[EAM (force field)] FeNi in R-3m: V/N = 11 Å^3/atom [experiment: FeNi (P4/mmm): volume = 11.49 Å³/atom (diffraction)]
[PET-OMat-S (machine-learned potential)] NbTaO5 in Cmcm: V/N = 19 Å^3/atom